At the r2SCAN level, cubic tungstic oxide (+2.4% uniaxial deformation along [111]) shows a volume of 13.9 Å³/atom. Experiment gives unstrained WO3 (P21/c) a volume of 13.24 Å³/atom (diffraction).
At the LDA level, Co6Ir in P-3m1 shows a net magnetic moment of 1.29 μB/atom.